## YBiO3 (R3c)
DD-RSH-CAM with spin-orbit coupling results
calculated bandgap: 4.7 eV
observed: YBiO3 (defective fluorite-type cubic, Fm-3m): smallest direct gap = 3.6 eV (film, spectroscopic ellipsometry and optical transmission)

## rhombohedral Si₃Te₄ (No. 166)
r²SCAN+D4 results
cell volume per atom: 26 Å³/atom

## ZrTiInN (P-3m1)
DFT (r2SCAN) results
cell volume per atom: 16 Å³/atom

## orthorhombic Ga₄NP₃ (No. 38)
r²SCAN+rVV10 results
phonon mean free path at which the normalized cumulative κ_L reaches 0.5 (BTE with r2SCAN, T = 300 K): 149.2 nm
proportion of heat-carrying phonon scattering due to four-phonon interactions in an r2SCAN BTE calculation at room temperature: 12.1 %

## Li4Ca3 (I4/mmm)
vdW-DF-cx results
magnetic moment per atom: 0.0 μB/atom

## monoclinic Mo₂O₉Zn₃ (No. 11)
an optimally tuned hybrid (PBE-based, with a spin-orbit correction) results
calculated energy difference ΔE_g between the smallest direct and fundamental band gaps using the optimally tuned (OT) hybrid: 0.08 eV

## monoclinic CoEr₂Ge₂ (No. 12)
DFT (r2SCAN) results
bulk modulus: 97 GPa

## Rb2Zn2O3 (C2/m)
DFT (r2SCAN) results
ρ: 5.03 g/cm³
formation energy ΔE_cp relative to the most competing phases: 13 meV atom⁻¹

## 4H-MnO₃Sr, (10-10)-oriented surface
r²SCAN+U results
γ_surf: 1.1 J/m²

## rhombohedral C₂Nb₂Zr (No. 166)
DFT (r2SCAN) results
formation energy per atom: -0.8 eV per atom

## B1 AlN
hybrid DFT (HSE06) results
calculated bandgap: 6.1 eV
observed: AlN (hexagonal, P63mc): band gap = 6.28 eV (0 K)

## tetragonal Ag₂CdSnTe₄ (No. 82)
HSEsol results
formation energy per atom: -0.3 eV per atom

## orthorhombic NiO₄Os (No. 65)
phonons alone in PBEsol, with the spins held in order, at 300 K results
phonon-limited electrical resistivity at room temperature: 45.15 μΩ-cm
electronic mean free path ℓ (300 K, phonon scattering only): 5.6 nm

## rhombohedral F₆Li₂MnZn (No. 148)
DFT (r2SCAN) results
cell volume per atom: 11 Å³/atom

## orthorhombic C₄Ta₃Tm (No. 65)
r²SCAN, from the optical spectrum results
conduction-electron plasma energy: 5.65 eV

## hexagonal In₂KSb₂ (No. 194)
r²SCAN+rVV10 results
bulk modulus: 29 GPa

## triclinic GeNa₂S₃ (No. 2)
HSE06, with r²SCAN's spin-orbit correction results
calculated photodiode band gap: 3.39 eV

## beta′-MoO₃ (No. 14)
hybrid DFT (HSE06) results
HSE06 lattice thermal conductivity in the a direction at room temperature from the phonon BTE: 7.51 W/mK
κ_ph,b (300 K, HSE06 BTE): 3.07 W/mK
c-axis lattice thermal conductivity at room temperature from the Boltzmann transport equation with HSE06: 3.71 W/mK
phonon mean free path at which the normalized cumulative κ_L reaches 0.5 (BTE with HSE06, T = 300 K): 4.2 nm
average lattice thermal conductivity without isotope scattering at room temperature from the Boltzmann transport equation using HSE06: 4.82 W/mK
relative weight of the four-phonon channel in the scattering of phonons that carry heat, from HSE06-based Boltzmann transport at room temperature: 14.5 %

## tetragonal Hf₄N₅Y (No. 87)
the Boltzmann equation for a metal (on r²SCAN's electron-phonon coupling, with PBEsol's spin-orbit correction) results
electron λ_mfp (300 K, r2SCAN, any SOC correction applied): 5.2 nm
ρ_ph(300 K) from r2SCAN with any SOC correction: 18.05 μΩ-cm
300 K resistivity of 8-nm-wide square nanowires from r2SCAN, corrected for spin-orbit interaction where applicable: 25.6 μΩ-cm
Drude transport lifetime τ_tr at room temperature: 4.9 fs
maximum-to-minimum directional resistivity ratio from r2SCAN with any spin-orbit coupling correction: 1.00
lowest principal value of ρ_e-ph at room temperature from r2SCAN with any correction for spin-orbit interaction: 18.03 μΩ-cm

## orthorhombic Al₂O₅V (No. 63)
DFT (r2SCAN) results
cell volume per atom: 10 Å³/atom

## tetragonal BeHgSe₂ (No. 122)
hybrid DFT (HSE06) results
calculated E_g^dir: 1.86 eV

## monoclinic BBiO₃ (No. 14)
r²SCAN+rVV10 results
ρ: 6.92 g/cm³
formation energy ΔE_cp relative to the most competing phases: 15 meV atom⁻¹
cohesion energy: 5.51 eV per atom

## hexagonal P₇Ru₁₂Sc₂ (No. 174), temperature: 300
self-consistent phonons (a learned potential corrected by r²SCAN, on DFT's structure as the potential relaxed it when warm) results
static ω_min in the supercell (SCPH, r2SCAN-corrected ML potential, T = 300 K): 55 cm-1
static frequency of the softest cell-doubling mode at room temperature (SCPH, r2SCAN-corrected potential): 55 cm-1
static frequency of the lowest Γ-point optical phonon at room temperature from SCPH with an r2SCAN-corrected potential: 94 cm-1
lattice anharmonicity σ for thermal plus zero-point displacements at room temperature by SCPH with an r2SCAN-corrected machine-learning force field: 0.17
SCPH volume V at room temperature with an interatomic potential corrected to the r2SCAN level: 13.94 Å³/atom
vibrational free energy at room temperature from SCPH with an r2SCAN-corrected potential: 9.1 meV atom⁻¹

## cubic IrZr (No. 221)
DFT (r2SCAN) results
root-mean-square Fermi speed ⟨v_F²⟩^(1/2): 6.70 10⁵ m/s
a-axis plasma energy ħω_p: 7.50 eV
plasma frequency along the b axis: 7.50 eV
Drude plasma frequency for E ∥ c: 7.50 eV